Calculated properties

With GGA-PBEsol, we obtain for In2O3 (space group C2/m) a hole mass (harmonic mean over directions) of 1.177 m_e. Calculations on Cd₈S₅Se₂Te (space group P3m1) with r²SCAN yield a formation energy of -0.7 eV per atom. With OFR2, we obtain for the Sc-Ti-Pd compound ScTiPd₆ (space group P4/mmm) (ε_biax = -2% in the (001) plane) a volume of 15 Å³ per atom. Calculations on BiPbF7 (space group P-1) with r²SCAN+rVV10 yield an electron effective mass of 0.93 electron masses. With DFT-LDA, we obtain for the Fe-Li-Cu-Ag compound Fe₂Li₆CuAg (space group Cm) a density of states within about 0.2 eV of the Fermi level of 0.498 states/eV per atom, a spin polarisation near the Fermi level of -22.07 % and a largest spin moment on one atom of 2.562 μB. Calculations on W2AlC (space group P63/mmc) with vdW-DF3-opt1 yield a formation energy of 0.0 eV per atom. With SCAN, we obtain for the francium lithium mercury selenide FrLiHgSe₂ (space group I4̄m2) a hole mass (harmonic mean over directions) of 0.393 m_e. With AK13, we obtain for Ca2MgWO6 (space group P21/c) an onset of strong absorption (10 per μm) of 4.073 eV, a reflectance at 589 nm of 13.38 %, a refractive index at 589 nm of 2.153, an extinction coefficient at 589 nm of 0.000, a refractive index at 193 nm of 1.050 and an extinction coefficient at 193 nm of 0.471. With r²SCAN, we obtain for the Nb-Mo-Ni compound Nb₃Mo₃Ni₂ (space group P4mm) a volume of 15 Å³ per atom. Calculations on the hafnium silicide HfSi (space group Cmmm) with r²SCAN yield a density of states within about 0.2 eV of the Fermi level of 0.423 states/eV per atom and a mean Fermi velocity of 5.424 10⁵ m/s. Calculations on the strontium zirconium oxide Sr₂Zr₃O₈ (space group C2/m) (at a pressure of 12 GPa) with HSE yield a longest distance from Zr to its first shell of neighbours of 2.186 Å and a change in volume of -8.593 %. Calculations on Pb (space group I4/mmm) with DFT-LDA yield a volume of 29 Å³ per atom. Experiment gives Pb (Fm-3m) a volume of 30.32 Å³/atom (diffraction).